Computed values

MACE-MPA-0+D3(BJ) (machine-learned potential) run on monoclinic Ba2BiTaO6 (C2/m) finished: mean atomic volume = 16 Å3/atom
PBE run on cubic Ni2InSn (Fm-3m), -2% equibiaxial strain in (001) finished: mean atomic volume = 16 Å3/atom
LDA run on NbAs2 (I4/mmm) finished: mean atomic volume = 16 Å3/atom [lab value: NbAs2 (C2/m): volume = 18.01 Å³/atom (295 K, diffraction)]
MACE-MPA-0 (machine-learned potential) run on rhombohedral CuZn2GaSe4 (R3m), +2% equibiaxial strain in (0001) finished: mean atomic volume = 24 Å3/atom
PBE run on CrMoN2 (P-3m1) finished: mean atomic volume = 9 Å3/atom
PBE run on orthorhombic ScTi3C4 (Cmmm), -1.5% equibiaxial strain in (010) finished: mean atomic volume = 11 Å3/atom
r²SCAN run on trigonal ordered ZrW0.5Mo1.5N3 (P3m1), +2% equibiaxial strain in (11-20) finished: mean atomic volume = 11 Å3/atom
r²SCAN run on rhombohedral CoPdSi4 (R-3m), -3% [0001] uniaxial strain finished: mean atomic volume = 14 Å3/atom
r²SCAN run on RuAl4 (C2/m), at 10 GPa finished: mean atomic volume = 14 Å3/atom
r²SCAN run on trigonal TiSiC2 (P3m1), +3% equibiaxial strain in (0001) finished: mean atomic volume = 12 Å3/atom
PET-OMat-S (machine-learned potential) run on monoclinic Na3Pb2 (C2/m) finished: mean atomic volume = 32 Å3/atom
PBE run on TiCu (P-6m2) finished: mean atomic volume = 14 Å3/atom [lab value: TiCu (P4/mmm): volume = 14.08 Å³/atom (diffraction)]
LDA run on fluorite-type AuIn2 finished: mean atomic volume = 23 Å3/atom [lab value: volume = 22.91 Å³/atom (diffraction)]
PBE run on rhombohedral KInS2 (R-3m) finished: mean atomic volume = 25 Å3/atom [lab value: KInS2 (C2/c): volume = 27.91 Å³/atom (diffraction)]
r²SCAN run on rhombohedral InGaZnO4 (R3m), -4.5% [0001] uniaxial strain finished: mean atomic volume = 11 Å3/atom
PBE run on monoclinic Y2HfGeO7 (Cm), -0.8% [010] uniaxial strain finished: mean atomic volume = 15 Å3/atom
PBE run on trigonal GeSi3C3Sn (P3m1) finished: mean atomic volume = 14 Å3/atom
PBE+D3(BJ) run on GeSnAs2 (R3m) finished: mean atomic volume = 29 Å3/atom
PBEsol run on tetragonal ordered BaZr0.5Ti0.5O3 (P4/mmm), +0.5% equibiaxial strain in (100) finished: mean atomic volume = 14 Å3/atom
optB88-vdW run on gray tin (Sn) finished: mean atomic volume = 37 Å3/atom [lab value: volume = 34.19 Å³/atom (diffraction)]
PBEsol run on HfZrTi2Se8 (C222) finished: mean atomic volume = 23 Å3/atom
r²SCAN run on tetragonal AgHf2Sb3 (P-4m2) finished: mean atomic volume = 23 Å3/atom
SevenNet-l3i5 (machine-learned potential) run on PbHfO2S (P4/mmm) finished: mean atomic volume = 18 Å3/atom
PBE run on Ga2AlSbAs2 (I-4m2) finished: mean atomic volume = 26 Å3/atom